DFT results

With PBE+D3(BJ), we obtain for Ta2PdS6 (space group C2/m) a mean atomic volume of 18.7 Å³ per atom. When it is measured, the volume is 19.25 Å³/atom (diffraction).

With PET-OMat-S (machine-learned potential), we obtain for a sheet of TiSnS2Se2 (space group C2/m) (1 layer) (remark: doubtful: it includes the strain energy of another functional's geometry) a ΔEf of -0.72 eV atom⁻¹.

With HSE, we obtain for Pb2ZrSnO6 (space group P4mm) a computed bandgap energy of 3.41 eV.

Calculations on a neutral vacancy in rhombohedral graphite (C) (supercell size: 32 atoms) with HSE (remark: doubtful: the moment doesn't fit the electron count, so bands are partly filled on this k-mesh) yield a computed largest energy gap near the Fermi level of 0.508 eV, a computed E_LUMO − E_HOMO of 0.000 eV, a total magnetic moment per cell of 0.750 Bohr magnetons and a maximum atom-resolved spin moment of 0.123 Bohr magnetons. As measured, undoped C (phase not stated) has a band gap of 5.5 eV (indirect).

With PBEsol+D3(BJ), we obtain for a 2D form of rhombohedral Bi2Se3 (space group R-3m) (2-layer slab) an E_vac − E_VBM of 5.43 eV.

Calculations on ordered Ge0.5Si0.5O2 (space group Cmmm) with r²SCAN (remark: doubtful: it includes the strain energy of another functional's geometry) yield a ΔEf of -2.36 eV atom⁻¹.

With GGA-PBEsol, we obtain for a (001) slab of TiMo (approximately 10 Å thick, {211} in cubic notation) a work function of 3.52 eV.

With MACE-MPA-0 (machine-learned potential), we obtain for NaLiTa2O6 (space group R3) a bulk modulus of 71 GPa.

With HSE06@PBE, we obtain for a 2D form of tetragonal BaSnF4 (number of layers: 1) an E_vac − E_VBM of 6.37 eV.

With AM05, we obtain for GeSb2Se4 (space group R3m) a computed bandgap energy of 0.28 eV.

Calculations on a nitrogen-on-oxygen substitution (site 5 of 5) in NaH3SO5 (space group Cc) (10% N doping) with WC yield a total magnetic moment per cell of 1 Bohr magnetons and a maximum atom-resolved spin moment of 0.826 Bohr magnetons.

Calculations on a neutral Te vacancy (site 1 of 2) in In4Te2SeS (space group P3m1) (32-atom cell) with PBE+D3(BJ) yield an average displacement of first-nearest-neighbor atoms away from the defect site of -0.359 Å and a maximum change in position of a host atom of 0.374 Å.

With LDA, we obtain for an indium-on-aluminum substitution in W3AlC2 (space group P63/mmc) (16.7% In doping) a cell length a of 3.039 Å, a cell length c of 18.45 Å, an average distance from the impurity site to the 12 nearest atoms of 2.959 Å and a volumetric strain based on volume per atom of 0.958 %.

With GGA-PBEsol, we obtain for Fe2PtNi3 (space group P4/mmm) a DOS within ~0.2 eV of EF of 1.058 states/eV per atom, a spin polarization near EF of -53.48 %, a Voigt–Reuss–Hill shear modulus of 95.43 GPa, a polycrystalline Young's modulus (Hill) of 250.9 GPa, an elastic stiffness c11 of 403.6 GPa and an elastic stiffness c12 of 102.2 GPa.

With r²SCAN, we obtain for a phosphorus-on-carbon substitution (site 2 of 4) in 8H-SiC (space group P63mc) (12.5% P doping) (remark: doubtful) a total magnetic moment per cell of 0.200 Bohr magnetons and a maximum atom-resolved spin moment of 0.015 Bohr magnetons.

Calculations on the (11-20) surface of ilmenite CdSnO3 (space group R-3) (5.5 Å film) with GGA-PBEsol yield an E_vac − E_VBM of 6.72 eV.